Calculated properties

We ran GGA-PBE on AcGe2 [P6/mmm, No. 191] and found that its atomic volume is 26.7 Å³ per atom. In experiments on LiFeAs (P4/nmm), the volume is 14.94 Å³/atom (100 K, diffraction). When LiFeAs (lithium iron arsenide) [P4/nmm, No. 129] is calculated with r2SCAN+rVV10, the atomic volume is 15.5 Å³ per atom. When LiCuGe [I41/amd] is calculated with r²SCAN, the atomic volume is 14.2 Å³ per atom. We ran HSEsol on Cl4HgLiRb [I-4, No. 82] and found that its atomic volume is 29.6 Å³ per atom. When CCl4 (tetrachloromethane) [I-42m, No. 121] is calculated with PBE+D3, the atomic volume is 26.2 Å³ per atom. Experimentally, PtV (P4/mmm) has a volume of 14.08 Å³/atom (diffraction). When B19 PtV is calculated with r²SCAN, the atomic volume is 14.3 Å³ per atom. When NbNi2Zn [Fm-3m, No. 225] is calculated with r²SCAN, the atomic volume is 12.9 Å³ per atom. When InKSn2 [I-42d, No. 122] is calculated with r²SCAN, the atomic volume is 32.5 Å³ per atom.